NiLi (Pm-3m) | DFT (PBEsol) | mean atomic volume 10.7 A^3/atom
Au4 In1 Sb1 (F4̄3m) | DFT (PBE) | mean atomic volume 21.1 A^3/atom
Pd2In (P63/mmc) | DFT-LDA | mean atomic volume 15.9 A^3/atom
NiAs-type CrTe (P63/mmc), +1.2% biaxial strain in the (11-20) plane | SevenNet-l3i5 (machine-learned potential) | mean atomic volume 23.6 A^3/atom [measured: unstrained CrTe (P63/mmc): volume = 21.31 Å³/atom (diffraction)]